Calculated properties

orthorhombic SiO2 (No. 74) was studied in r2SCAN meta-GGA, where its average volume per atom equals 19.9 Å^3/atom. Experimentally, SiO2 (P3221) has a volume of 12.54 Å³/atom (diffraction).

Within r2SCAN meta-GGA, rhombohedral ZnIn2TiO6 (No. 146) is found to have an average volume per atom of 11.6 Å^3/atom.

Within r2SCAN meta-GGA, orthorhombic Bi2GeO5 (No. 62) is found to have an average volume per atom of 15.0 Å^3/atom. Experimentally, it has a volume of 13.78 Å³/atom (diffraction).

Within r2SCAN+rVV10, monoclinic C7H6N2O5 (No. 9) is found to have an average volume per atom of 9.5 Å^3/atom. Experiment gives C7H6N2O5 (Cc) a volume of 10.44 Å³/atom (diffraction).

Within r2SCAN meta-GGA, tetragonal Sc5In2Bi (No. 140) is found to have an average volume per atom of 23.8 Å^3/atom.

Within r2SCAN+rVV10, triclinic C18H18N4O6 (No. 1) is found to have an average volume per atom of 9.1 Å^3/atom. When it is measured, the volume is 9.54 Å³/atom (120 K, diffraction).

Zn2AsPO7 (Cm) was studied in r2SCAN meta-GGA, where its average volume per atom equals 11.4 Å^3/atom.

Within r2SCAN meta-GGA, monoclinic Dy2Rh3Si5 (No. 15) is found to have an average volume per atom of 16.2 Å^3/atom.

Within r2SCAN+U, SrAm2Ti2O7 (I4/mmm) is found to have an average volume per atom of 12.8 Å^3/atom.

rhombohedral Mg3GeI8 (No. 166) was studied in r2SCAN+rVV10, where its average volume per atom equals 34.8 Å^3/atom.

monoclinic Na2NpTe3 (No. 12) was studied in r2SCAN+rVV10, where its average volume per atom equals 31.8 Å^3/atom.

Within r2SCAN meta-GGA, hexagonal Sc5ZrAl3 (No. 193) is found to have an average volume per atom of 21.1 Å^3/atom.

triclinic AgPbF6 (No. 2) was studied in r2SCAN meta-GGA, where its average volume per atom equals 15.3 Å^3/atom.

rhombohedral KErTe2 (No. 166) was studied in r2SCAN+rVV10, where its average volume per atom equals 34.2 Å^3/atom. In experiments on KErTe2 (R-3m), the volume is 34.06 Å³/atom (diffraction).

Within r2SCAN meta-GGA, monoclinic KV2AsO8 (No. 12) is found to have an average volume per atom of 14.6 Å^3/atom.

rhombohedral CaAg8Te6 (No. 148) was studied in r2SCAN+rVV10, where its average volume per atom equals 25.3 Å^3/atom.